First-principles data

When orthorhombic In4GaP2As3 (Imm2) is calculated with DFT-PBEsol, the cell volume per atom is 26.5 A^3/atom.
We ran GFN1-xTB (tight binding) on monoclinic SnSi7 (Pm) and found that its cell volume per atom is 23.0 A^3/atom.
We ran DFT-PBEsol on hexagonal GeSiO4 (P63) and found that its cell volume per atom is 16.6 A^3/atom.
When hexagonal PdNiSi (P-62m) is calculated with DFT-PBEsol, the cell volume per atom is 12.3 A^3/atom.
When orthorhombic Cd3CTe (Pmmm) is calculated with SevenNet-l3i5 (machine-learned potential), the cell volume per atom is 24.0 A^3/atom.
We ran DFT-PBEsol on orthorhombic CO2 (carbon dioxide) (Ima2) and found that its cell volume per atom is 9.2 A^3/atom. Measurements on CO2 (Pa-3) find a volume of 14.82 Å³/atom (150 K, diffraction).
When Dy2Ni6Tl3 (R-3c) is calculated with DFT-PBE, the cell volume per atom is 17.4 A^3/atom.
We ran PBE+D3(BJ) on rhombohedral Zn2PBr (R3m) and found that its cell volume per atom is 23.3 A^3/atom.